Computed values

Formula	Space group	Case	Functional	Remark	Work function [eV]	measured
FeNiB2	Pmn2_1	(010) face, 5.1 Å film	LDA	-	4.86	-
WMoN	R3m	(11-20) face, 7.2 Å film	r2SCAN	-	4.18	-
TaMoCN	P-6m2	(11-20) face, 7.3 Å film	r2SCAN	-	3.93	-
β-Co	-	(001) face, 8.7 Å film	PBEsol	-	4.79	Co (fcc, Fm-3m): work function = 5 eV
WVO4	Cmmm	(010) face, 10.3 Å film	PBE	-	4.89	-
FePdSi2	P2_1	(001) face, 14.0 Å film	optB86b-vdW	doubtful	4.81	-
NbSe2	R-3m	sheet, 1 layer	optB88-vdW	-	5.17	NbSe2 (P63/mmc): work function = 5.9 eV
B1 YBi	-	(001) face, 6.3 Å film	revPBE	-	3.84	-
B20 CoSi	P213	(001) surface, 4.4 Å film	RPBE	-	4.51	CoSi (P213): work function = 4.87 eV (polycrystal)
MoReS2Te2	Imm2	(110) face, 15.3 Å film	PBE	-	4.63	-
CaF2-type CoSi2	-	(111) face, 12.2 Å film	WC	-	5.06	CoSi2 (Fm-3m): work function = 4.4 eV
BaSr	-	(010) film, about 13 Å thick ({110} on the underlying cubic axes), with K for the outermost Ba	PBE	-	2.34	-
TiNbInC	P-6m2	(11-20) face, 4.7 Å film	PBE	-	3.77	-
ZrMoN2	P-6m2	(11-20) face, 8.9 Å film	PBEsol	-	3.77	-
Au	-	(001) face, 8.2 Å film	PBEsol	-	5.20	work function = 5.47 eV (fcc, single crystal, (001) face)
MoSi2-type Ti2Zn	I4/mmm	(001) surface, 21.4 Å film	PBEsol	-	4.13	-
NaMo3Se3	P6_3/m	(0001) face, 11.3 Å film	vdW-DF-cx	-	4.39	-
hexagonal Rb3As	-	(0001) face, 21.8 Å film	PBE	doubtful	1.98	-
rutile IrO2	-	(001) face, 4.7 Å film	PBEsol	-	4.85	-
Y2Pd2Pb	P4/mbm	(100) face, 3.9 Å film	vdW-DF-cx	-	3.22	-
B2 IrAl	Pm-3m	(110) face, 8.5 Å film	PBE	-	4.92	-
HfPtSi2	Pmn2_1	(100) face, 8.2 Å film	PBE	-	4.24	-
Hf2ZrSe6	-	Ta substituting for Hf in a sheet, 25% Ta	PBEsol	-	5.23	-
ZrPtSi2	Pmn2_1	(100) face, 8.1 Å film	optB86b-vdW	-	4.30	-